DFT results

[rev-vdW-DF2] ZnCuGe (F-43m): average volume per atom = 16.4 Å3/atom
[LDA] Si4C3Ge (I-42m): average volume per atom = 12.3 Å3/atom
[r²SCAN] Hg2CdTe3 (Cmc21): average volume per atom = 35.4 Å3/atom
[r²SCAN] CdK4As2 (R-3m), at a pressure of 4 GPa: average volume per atom = 32.4 Å3/atom; vs experimental value: CdK4As2 (R-3m) at ambient pressure: volume 38.42 Å³/atom (diffraction)
[optPBE-vdW] Zr5Hf3S4 (Cm): average volume per atom = 20.2 Å3/atom
[r²SCAN] GaInLa2 (Fm-3m): average volume per atom = 29.0 Å3/atom
[r2SCAN+D3(BJ)] SnZrHfS6 (Cm): average volume per atom = 22.9 Å3/atom
[GGA-PBEsol] L12 Pd3Ti (Pm-3m), (001)-plane biaxial strain: +1%: average volume per atom = 14.6 Å3/atom; vs experimental value: unstrained Pd3Ti (Pm-3m): volume 13.94 Å³/atom (diffraction)
[r²SCAN] VNbCo2 (P4/mmm): average volume per atom = 12.6 Å3/atom
[GGA-PBEsol] AuPd3 (I4/mmm): average volume per atom = 15.1 Å3/atom
[r2SCAN50] SiGe3O8 (P-4), (001)-plane biaxial strain: -2.4%: average volume per atom = 15.3 Å3/atom
[HSE] Al3CuIr (I4mm): average volume per atom = 14.0 Å3/atom